{"formula": "Al2GaInP2Sb2", "sg": "Cm", "xc": "DFT (r2SCAN)", "volume [Å³/atom]": 25.8}
{"formula": "scandium thiophosphate", "sg": "P-1", "xc": "r²SCAN+D3(BJ)", "volume [Å³/atom]": 21.8}
{"formula": "TeSe2", "sg": "R-3m", "xc": "r²SCAN+D3(BJ)", "volume [Å³/atom]": 27.6}
{"formula": "BeNaSb", "sg": "P4/nmm", "measured": "BeNaSb (P63/mmc): volume 23.10 Å³/atom (diffraction)", "xc": "hybrid DFT (HSE06)", "volume [Å³/atom]": 21.3}
{"formula": "Ti3Te", "sg": "Pm-3n", "xc": "PET-OMat-S (machine-learned potential)", "volume [Å³/atom]": 17.6}
{"formula": "Zn3PdY3Si2", "sg": "P-62m", "xc": "DFT (r2SCAN)", "volume [Å³/atom]": 19.2}
{"formula": "Ni3Ru2Si5", "sg": "Cmmm", "xc": "vdW-DF3-opt2", "volume [Å³/atom]": 11.8}
{"formula": "In5PAs2Sb2", "sg": "Imm2", "xc": "PET-OMat-S (machine-learned potential)", "volume [Å³/atom]": 31.6}
{"formula": "CuSr2", "sg": "I4/mcm", "xc": "DFT (r2SCAN)", "volume [Å³/atom]": 35.5}
{"formula": "CuTiHf5Te2", "sg": "Amm2", "xc": "DFT (PBEsol)", "volume [Å³/atom]": 19.7}
{"formula": "Cd2Ni8LuY", "sg": "P-4m2", "xc": "MACE-MPA-0 (machine-learned potential)", "volume [Å³/atom]": 14.4}
{"formula": "AgScTe2O8", "sg": "Cmmm", "xc": "MACE-MPA-0+D3(BJ) (machine-learned potential)", "volume [Å³/atom]": 12.9}